Computed values

| Compound | Space group | Theory | Average Drude plasma frequency [eV] | observed |
|---|---|---|---|---|
| Cu2SnTe2S | Imm2 | r2SCAN, from the Fermi surface | 1.51 | - |
| zirconium mononitride (ZrN) | P6_3/mmc | r2SCAN, from the Fermi surface | 2.33 | ZrN (Fm-3m): plasma energy 8.07 eV (at room temperature, by spectroscopic ellipsometry, on an epitaxial film) |
| Mg2Pd2Ga | C2/c | r2SCAN, from the Fermi surface | 4.75 | - |
| Sr4Nb3O10 | I4/mmm | r2SCAN, from the Fermi surface | 3.56 | - |
| Pt3Ag2 | R-3m | r2SCAN+rVV10, from the Fermi surface | 6.90 | - |
| ZrNb2C2 | R-3m | r2SCAN, from the Fermi surface | 3.66 | - |
| SrGa3Ge | I4mm | r2SCAN+rVV10, from the Fermi surface | 5.31 | - |
| Sc2RhGa | P4/mmm | r2SCAN, from the Fermi surface | 4.64 | - |